When Ca3MnAsF5 (R-3m) is calculated with r²SCAN+U, the mean atomic volume is 16 Å³ per atom.
When monoclinic nickel molybdenum telluride (NiMo<sub>6</sub>Te<sub>6</sub>) (C2/m) is calculated with r²SCAN+rVV10, the mean atomic volume is 24 Å³ per atom.
We ran r2SCAN meta-GGA on Y12Fe2Ni2GaPb (Immm) and found that its mean atomic volume is 26 Å³ per atom.
We ran r²SCAN+rVV10 on monoclinic Rh<sub>5</sub>As<sub>4</sub>P (P2<sub>1</sub>/c) and found that its mean atomic volume is 15 Å³ per atom.
We ran r2SCAN meta-GGA on orthorhombic barium zinc tin selenide (BaZnSnSe<sub>4</sub>) (Fdd2) and found that its mean atomic volume is 31 Å³ per atom.
When monoclinic V-Cr-Ni compound VCr<sub>3</sub>Ni<sub>3</sub> (Cm) is calculated with r2SCAN meta-GGA, the mean atomic volume is 12 Å³ per atom.
We ran r²SCAN+U+rVV10 on monoclinic CoInTeO<sub>5</sub> (P2<sub>1</sub>/m) and found that its mean atomic volume is 14 Å³ per atom.
We ran r²SCAN+rVV10 on YBiCo2Se5 (Cmcm) and found that its mean atomic volume is 23 Å³ per atom.
We ran r²SCAN+rVV10 on orthorhombic HBO<sub>2</sub> (Pna2<sub>1</sub>) and found that its mean atomic volume is 7 Å³ per atom. In the lab, HBO2 (P21/c) shows a volume of 8.79 Å³/atom (183 K, diffraction).
When AlSnAsO4 (R3m) is calculated with r²SCAN+rVV10, the mean atomic volume is 17 Å³ per atom.
We ran r²SCAN+U+rVV10 on FeMoCl6 (P-62m) and found that its mean atomic volume is 25 Å³ per atom.
When hexagonal magnesium nitride (Mg<sub>3</sub>N<sub>2</sub>) (P6<sub>3</sub>/mmc) (without spin polarization) is calculated with r2SCAN meta-GGA, the mean atomic volume is 13 Å³ per atom.